First-principles data

Formula	Space group	System	Theory	Remark	Result	measured
Be2SSe	I-42d	As substituting for S, 1 in 8	PET-OMat-S (machine-learned potential)	-	energy of substitution 2.8 eV	-
Ba$_3$Hf$_3$AsP$_5$	Cm	-	PET-OMat-S (machine-learned potential)	-	bulk modulus B$_0$ 71 GPa	-
Ba$_8$IrO$_2$	P-1	Vac$_{\mathrm{Ba}}^{×}$ center (9-fold site), supercell size: 33 atoms	vdW-DF	doubtful: the average over energy may be far from the value at the Fermi level itself, and can even change the other way	DOS near E$_F$ (about ±0.4 eV) 0.572 states/eV per atom	-
Sr$_2$CuGe$_2$O$_7$	P-42$_1$m	(100) facet, slab thickness = 4.1 Å	r²SCAN+D3(BJ)	-	largest on-site spin moment 0.615 μ_B	-
ScRuGa	P-62m	Vac$_{\mathrm{Sc}}^{×}$ center, supercell size: 27 atoms	DFT-r2SCAN	-	DOS near E$_F$ (about ±0.4 eV) 0.527 states/eV per atom	-
Al$_6$PAs$_2$Sb$_3$	Cm	-	mBEEF	doubtful: it includes the strain energy of another functional's geometry	formation energy per atom -0.5 eV/atom	-
La2Cu2Al5Ga	Amm2	-	DFT-PBEsol	-	longitudinal wave velocity of the polycrystalline aggregate 5.603 km s⁻¹; polycrystalline shear wave velocity 3.320 km s⁻¹; θ$_D$ from the mean sound velocity 410.0 K	-
vanadium(III) chloride	P-31m	Va$_{\mathrm{V}}^{×}$ center, supercell size: 24 atoms	HSE06+D3(BJ)	doubtful	calculated widest DOS gap near the Fermi level E$_F$ 1.707 eV	VCl3 (R-3): band gap 2.08 eV (film, 1 layer, 4.3 K, scanning tunnelling spectroscopy)
La3Rh2NiSn3	P-62m	(10-10) surface, 12.9 Å film	PET-OMat-S (machine-learned potential)	-	surface energy 0.9 J/m²	-
CdHgZnSe3	Cm	(010) surface, 6.3 Å film	r²SCAN+SOC	doubtful: it includes the strain energy of another functional's geometry	surface energy 0.3 J/m²	-
IrGa$_4$Al	I4/mcm	-	DFT-PBEsol	-	bulk modulus B$_0$ 110 GPa	-
Cu2CoSnSe4	I-42m	V substituting for Sn, 1 in 4	DFT-HSE06	-	calculated widest DOS gap near the Fermi level E$_F$ 0.596 eV; calculated occupied-unoccupied gap 0.000 eV; cell spin magnetic moment 1 μ_B; largest on-site spin moment 2.513 μ_B	-
MnPt$_3$Sb$_8$	R-3	(0001) facet, slab thickness = 3.7 Å	MACE-MPA-0 (machine-learned potential)	not the ground state	surface energy 0.5 J/m²	-
BeCuGaSe3	Cm	(010) surface, 7.7 Å film	PBEsol+U	doubtful: it includes the strain energy of another functional's geometry	surface energy 0.4 J/m²	-
CaNi$_2$Ga	P6$_3$/mmc	Vac$_{\mathrm{Ni}}^{×}$ center, supercell size: 32 atoms	WC	-	DOS near E$_F$ (about ±0.4 eV) 0.622 states/eV per atom	-
TiPt$_2$Cu	P4/mmm	Li$_{\mathrm{Cu}}$ center, site fraction 1/8	r²SCAN+rVV10	-	DOS near E$_F$ (about ±0.4 eV) 0.411 states/eV per atom	-
CrTiZrN3	I4mm	neutral N vacancy (next to 4 Cr, 1 Ti and 1 Zr), 30-atom cell, from the pure elements	DFT-r2SCAN	doubtful	defect formation enthalpy ΔH$_f$ 2.4 eV	-
YPt3Ga4	P4/mmm	neutral Y-on-Ga antisite, 32-atom cell, from the pure elements	MACE-MPA-0 (machine-learned potential)	-	defect formation enthalpy ΔH$_f$ -0.5 eV	-
NbAuAl	P-6m2	(11-20) facet, slab thickness = 8.7 Å	DFT (LDA)	-	DOS near E$_F$ (about ±0.2 eV) 0.611 states/eV per atom	-
Ti$_4$CoBi$_2$	I4/mcm	(101) facet, slab thickness = 10.9 Å	vdW-DF3-opt1	doubtful: it includes the strain energy of another functional's geometry	surface energy 1.8 J/m²	-
Y$_6$GaTe$_5$	C2/m	(010) facet, slab thickness = 19.2 Å	DFT-r2SCAN	-	average nearest-neighbor distance 2.934 Å; film thickness measured between the outermost atomic centers 17.70 Å; shortest interatomic contact 2.745 Å	-
PtCu3	I4/mmm	(100) surface, 7.4 Å film	rev-vdW-DF2	-	work function Φ 5.1 eV	-
KRbSn$_2$S$_2$O	C2/m	-	DFT-r2SCAN	-	hole effective mass (harmonic mean over directions) 0.306 m₀	-
Sc$_5$AuAl$_4$	P4/mmm	(110) facet, slab thickness = 9.5 Å	DFT-r2SCAN	-	DOS near E$_F$ (about ±0.2 eV) 0.693 states/eV per atom	-
Hf5Si3	P63/mcm	Ca substituting for Hf (15-fold site), 1 in 20	OFR2	-	DOS near E$_F$ (about ±0.4 eV) 0.479 states/eV per atom	-
Ti3Zn2Ga	Cmmm	-	DFT-PBEsol	-	wavenumber of the lowest-lying optical phonon at the Brillouin zone centre (negative if imaginary) 126.4 cm⁻¹	-
MnRh3Pt	P21/m	-	PET-OMat-S (machine-learned potential)	not the ground state; without LO-TO splitting	maximum zone-center phonon frequency (no LO-TO splitting) 243 cm⁻¹	-
Ca3Pd2	P4/mbm	neutral B interstitial, 30-atom cell, Ca-rich	MACE-MPA-0 (machine-learned potential)	-	defect formation enthalpy ΔH$_f$ 1.2 eV	-
Mn$_3$Fe$_5$Co	Imm2	-	MEAM (force field)	-	bulk modulus B$_0$ 161 GPa	-
Mg$_5$IrPt$_4$	P4/mmm	Mg$_{\mathrm{Pt}}^{×}$ center (next to 8 Mg and 6 Pt), supercell size: 40 atoms	optB88-vdW	-	DOS near E$_F$ (about ±0.4 eV) 0.349 states/eV per atom	-
NaCl-type indium monoselenide	-	Na$_{\mathrm{In}}$ center, site fraction 1/16	HISS	-	DOS near E$_F$ (about ±0.4 eV) 0.351 states/eV per atom	-
monoclinic MoZrTi2SeS7	Cm	-	rVV10	-	DOS near E$_F$ (about ±0.4 eV) 0.431 states/eV per atom; spin polarization near the Fermi level 29.22 %; largest on-site spin moment 1.050 μ_B; energy of mixing ΔE$_{mix}$ (reference states: Ti$_2$ZrMoSe$_8$ and Ti$_2$ZrMoS$_8$, both in space group C2/m) -1.354 meV/atom	-